DFT results

wurtzite InAs (P6_3mc) by PET-OMAD-S (machine-learned potential) -> frequency of the lowest Γ-point optical mode (negative values denote imaginary frequencies) 40.01 cm^-1
ordered Sn0.75Ge0.25O (Cm) by PBE0@PBE -> calculated Eg (direct) 3.104 eV
Ba2BiTaO6 (P4/mmm), at 4 GPa by PBE -> average volume per atom 15.7 Å3/atom
WMoSe4 (P-6m2), -2.25% uniaxial strain along [0001] by GW (G0W0 from PBE) -> calculated energy band gap 1.04 eV; vs measured: Mo0.5W0.5Se2 (monolayer, P63/mmc): optical gap = 1.63 eV (monolayer, 12 K, photoluminescence)
ordered Sc0.75Ga0.25N (P4/mmm), fixed Sc3InN4 cell by PBEsol -> C33 247.0 GPa, C44 147.3 GPa, VRH Poisson's ratio 0.190, longitudinal wave speed cL in a polycrystal 8.294 km s⁻¹, S-wave velocity of the polycrystalline material 5.131 km s⁻¹, ΘD (elastic) 745.0 K
Mg1 S2 Sr1 (R-3m), uniaxial [11-20] strain of +2% by PBEsol -> strain energy 2.178 meV atom⁻¹, uniaxial tensile stress (negative in compression) 1.583 GPa
ordered In0.5Ga0.5AlO3 (R3), +2.4% equibiaxial strain in (0001) by MACE-MPA-0 (machine-learned potential) -> strain energy 15.04 meV atom⁻¹, mean in-plane stress σ∥ (positive = tensile) 9.623 GPa
ordered W0.5Mo0.5S1.75Se0.25 (Pm), -2.4% equibiaxial strain in (001) by r2SCAN+D3(BJ) -> hole effective mass mh* harmonically averaged over directions 0.856 mₑ, strain energy 20.45 meV atom⁻¹, mean in-plane stress σ∥ (positive = tensile) -7.624 GPa